First-principles data

Hf2ZrC3 (hafnium zirconium carbide) [P-3m1] / PBEsol / density of states within about 0.2 eV of the Fermi level 0.144 states/eV per atom / Drude plasma energy (mean over directions) 3.388 eV / Drude plasma energy (in the basal plane) 3.374 eV / Drude plasma energy (along c) 3.415 eV / resistivity times mean free path, ρλ (mean over directions) 28.89 10⁻¹⁶ Ω m² / resistivity times mean free path, ρλ (in the basal plane) 29.19 10⁻¹⁶ Ω m²
ordered In0.5Ga0.5P [P-4m2], in the InGaAs2 lattice / vdW-DF2 / lowest optical phonon at the zone centre (negative if imaginary) 70.57 cm⁻¹
GaAl2Sb3 [Imm2] / HSE06@PBE / computed band gap 1.5 eV
In3PAs2 [P3m1] / GFN1-xTB (tight binding) / bulk modulus 57 GPa
Ru-Ni compound Ru2Ni [C2/m] / PBEsol / density of states within about 0.2 eV of the Fermi level 1.194 states/eV per atom
SiO2 [Cc], at 2 GPa / PBEsol / volume 14 Å³/atom [experiment: SiO2 (Cc) at ambient pressure: volume = 14.65 Å³/atom (diffraction)]
cubic Laves phase Ir2La, uniaxial strain ε = -1.2% along [110] / SevenNet-l3i5 (machine-learned potential) / energy relative to the unstrained cell 1.273 meV/atom / uniaxial stress, positive in tension -1.768 GPa
ordered In0.75Ga0.25Se [P3m1], -1% isotropic strain within the (0001) plane / PET-OMat-S+D3(BJ) (machine-learned potential) / energy relative to the unstrained cell 1.485 meV/atom / mean in-plane stress, positive in tension -0.875 GPa